Calculated properties

PBEsol run on SrCuGe3 (I4mm) finished: volume = 19.5 Å³/atom
r2SCAN run on monoclinic Ta2P3 (C2/m, no. 12), on the lattice of W2P3 finished: mean distance to the nearest neighbour = 2.392 Å, mean distance from the Ta site to its 6 nearest neighbours = 2.481 Å
r2SCAN run on triclinic Al3GaP4S12Se4 (P1, no. 1), +1% biaxial strain in the (001) plane, other dimensions held finished: mean distance to the nearest neighbour = 2.118 Å, shortest distance from Al to its first shell of neighbours = 2.276 Å, longest distance from Al to its first shell of neighbours = 2.401 Å
r2SCAN run on TaAg2Al2Ge (I4/mmm) finished: formation energy = 0.03 eV/atom
HSE06+D3 run on CdI2-type silicon disulfide finished: computed smallest direct gap = 2.919 eV, hole mass (harmonic mean over directions) = 0.457 m_e
r2SCAN run on tetragonal PrTeCl (P4/nmm, no. 129) finished: net magnetic moment = 0.67 μB/atom
r2SCAN run on tetragonal TiNbCo4 (P4122, no. 91) (remark: doubtful) finished: density = 8.212 g/cm³, mean distance to the nearest neighbour = 2.500 Å, lattice constant a = 6.728 Å, lattice constant c = 6.727 Å
SOGGA run on Pt4GeTe5 (R-3m) (remark: doubtful: it includes the strain energy of another functional's geometry) finished: formation energy = -0.16 eV/atom
PET-OMat-S (machine-learned potential) run on tetragonal Mo3Mn5 (P4/mmm, no. 123) (remark: without LO-TO splitting) finished: highest zone-center phonon frequency = 252 cm-1
r²SCAN-L run on monoclinic SnPt3Te8 (P2/m, no. 10) (remark: doubtful: it includes the strain energy of another functional's geometry) finished: energy relative to the P-3m1 order = 3.075 meV/atom
PBEsol run on orthorhombic Sc4SnSe3 (Cmmm, no. 65), on the lattice of Sc4GeSe3 finished: density of states within about 0.2 eV of the Fermi level = 0.436 states/eV per atom, shear modulus (Hill average) = 50.66 GPa, Young's modulus (Hill average) = 130.1 GPa, Poisson's ratio (Hill average) = 0.284, longitudinal speed of sound in a polycrystal = 5.477 km/s, transverse speed of sound in a polycrystal = 3.009 km/s
r²SCAN+D3(BJ) run on trigonal WHfS2Te2 (P-3m1, no. 164), at 3 GPa finished: lattice constant a = 3.280 Å, lattice constant c = 27.07 Å, density = 8.975 g/cm³, mean distance to the nearest neighbour = 2.655 Å, shortest distance from Hf to its first shell of neighbours = 2.883 Å, longest distance from Hf to its first shell of neighbours = 2.884 Å
MACE-MPA-0 (machine-learned potential) run on trigonal ScBiGa2O6 (P-3, no. 147) finished: bulk modulus = 155 GPa
r2SCAN run on paramelaconite (Cu4O3), +1.5% uniaxial strain along [100] finished: volume = 11.9 Å³/atom; vs experiment: unstrained Cu4O3 (I41/amd): volume 12.09 Å³/atom (diffraction)
rSCAN run on tetragonal Ca2HfTiO6 (I4/m, no. 87) finished: computed band gap = 3.44 eV
MACE-MPA-0 (machine-learned potential) run on Fe3CoPtNi7 (Pmmm), -1% biaxial strain in the (001) plane finished: volume = 11.6 Å³/atom